Compound & Symmetry & Case & Theory & Remark & Result & experiment \\
\hline
Hg$_3$S$_2$Se & Cmc2$_1$ & - & r²SCAN0 & - & theoretical min. direct gap 0.981 eV & - \\
ordered In$_{0.5}$Al$_{0.5}$P$_{0.5}$Sb$_{0.5}$ & Pmm2 & ε$_{biax}$ = -2% in the (001) plane & GLLB-SC & - & theoretical min. direct gap 0.710 eV & - \\
In$_4$GeSb$_2$S & I$\bar{4}$2m & - & HSE06 & - & theoretical min. direct gap 0.250 eV & - \\
Cs$_2$CaS$_2$ & Ibam & same cell size and shape as Cs$_2$CaSe$_2$ & LDA & - & theoretical min. direct gap 2.236 eV & - \\
cubic double perovskite Sr$_2$AlTaO$_6$ & - & 5 GPa & HSE06 & - & theoretical min. direct gap 5.247 eV & - \\
BaLuO$_6$I & P312 & - & PBEsol & - & theoretical min. direct gap 2.267 eV & - \\
ordered In$_{0.5}$Al$_{0.5}$YN$_2$ & I$\bar{4}$ & - & evGW@r²SCAN & - & theoretical min. direct gap 3.069 eV & - \\
beta-Ga2O3 & C2/m & - & HSE06 & - & theoretical min. direct gap 4.217 eV & smallest direct gap 4.9 eV (β, ARPES) \\
ordered Ga$_{0.8}$Al$_{0.2}$As$_{0.4}$P$_{0.6}$ & Imm2 & - & evGW0@r²SCAN & - & theoretical min. direct gap 2.246 eV & - \\
Li$_2$CaTiO$_4$ & I$\bar{4}$2m & - & PBEsol+D3(BJ) & - & theoretical min. direct gap 4.405 eV & - \\
SrHOI & P6$_3$mc & 3 GPa & HSE06 & - & theoretical min. direct gap 4.912 eV & - \\
LiNb$_3$O$_8$ & Cm & 4 GPa & DD-RSH-CAM & - & theoretical min. direct gap 5.191 eV & LiNb3O8 (P21/c) at ambient pressure: band gap 3.76 eV (powder, diffuse reflectance) \\
ZnBeSi$_2$As$_4$ & I$\bar{4}$ & - & r2SCAN & - & theoretical min. direct gap 1.444 eV & - \\
ordered In$_{0.5}$Al$_{0.25}$Ga$_{0.25}$P$_{0.75}$As$_{0.25}$ & Cm & - & TASK & - & theoretical min. direct gap 2.136 eV & - \\
Be5STe4 & R3m & - & r²SCAN0 & - & theoretical min. direct gap 3.691 eV & - \\
SeO$_2$ & C2/c & - & HSEsol & - & theoretical min. direct gap 4.253 eV & - \\
Na$_3$In$_2$GaO$_6$ & P$\bar{3}$1m & ε_[0001] = +1%, uniaxial & DD-PBE0 & - & theoretical min. direct gap 4.856 eV & - \\
NOClF$_4$ & I4cm & 3 GPa & r²SCAN+D3(BJ) & - & theoretical min. direct gap 2.546 eV & - \\
Sn$_4$F$_4$I$_3$Br & Cm & - & rVV10 & - & theoretical min. direct gap 1.657 eV & - \\
KAsF6 & R-3 & +3% uniaxial strain along [0001], other dimensions held & DD-PBE0 & - & theoretical min. direct gap 12.44 eV & - \\
InSb$_3$SeTe$_5$ & R3m & - & optB88-vdW & doubtful: the gap is so narrow that the bands may be crossed or inverted & theoretical min. direct gap 0.226 eV & - \\
ZnAl4As4S & R3m & on the lattice of ZnGa4As4S & GAM & - & theoretical min. direct gap 1.283 eV & - \\
KLu$_2$NbO$_6$ & C2/m & - & DD-RSH-CAM & - & theoretical min. direct gap 6.759 eV & - \\
CuPt-ordered In$_{0.5}$Al$_{0.5}$P & R3m & 3 GPa & RS-DDH & - & theoretical min. direct gap 2.493 eV & In0.5Al0.5P (alloy, F-43m): smallest direct gap 2.69 eV (film, 5 K) \\
La$_4$Y$_2$O$_9$ & P3m1 & - & HSE06 & - & theoretical min. direct gap 5.422 eV & - \\
ordered Ca$_{0.2}$Ba$_{0.8}$Se$_{0.6}$S$_{0.4}$ & Cm & same cell size and shape as CaPb$_4$Se$_3$S$_2$ & HSE06 & - & theoretical min. direct gap 2.462 eV & - \\
TiWO$_5$ & Amm2 & - & HISS & doubtful & theoretical min. direct gap 1.836 eV & - \\
NaInO2 & P63/mmc & - & WC & - & theoretical min. direct gap 1.966 eV & NaInO2 (R-3m): band gap 3.9 eV (powder) \\
In$_2$SSe$_2$ & Cm & - & HSEsol & - & theoretical min. direct gap 1.124 eV & - \\
Cd2Mg3ZnO6 & P1 & - & HSE06 & - & theoretical min. direct gap 2.761 eV; G$_{VRH}$ 39.26 GPa; E$_{VRH}$ 106.3 GPa; Poisson's ratio (Voigt–Reuss–Hill average) 0.353; aggregate compressional wave velocity V$_P$ 5.984 km s⁻¹; S-wave velocity of the polycrystalline material 2.851 km s⁻¹ & - \\
Al2GaB2P5 & Cm & +4.5% uniaxial strain along [010] & DSH & - & theoretical min. direct gap 1.538 eV & - \\
chalcopyrite AgGaTe$_2$ & - & ε_[110] = -1.5%, uniaxial & AM05 & - & theoretical min. direct gap 0.334 eV & unstrained AgGaTe2 (I-42d): band gap 1.15 eV \\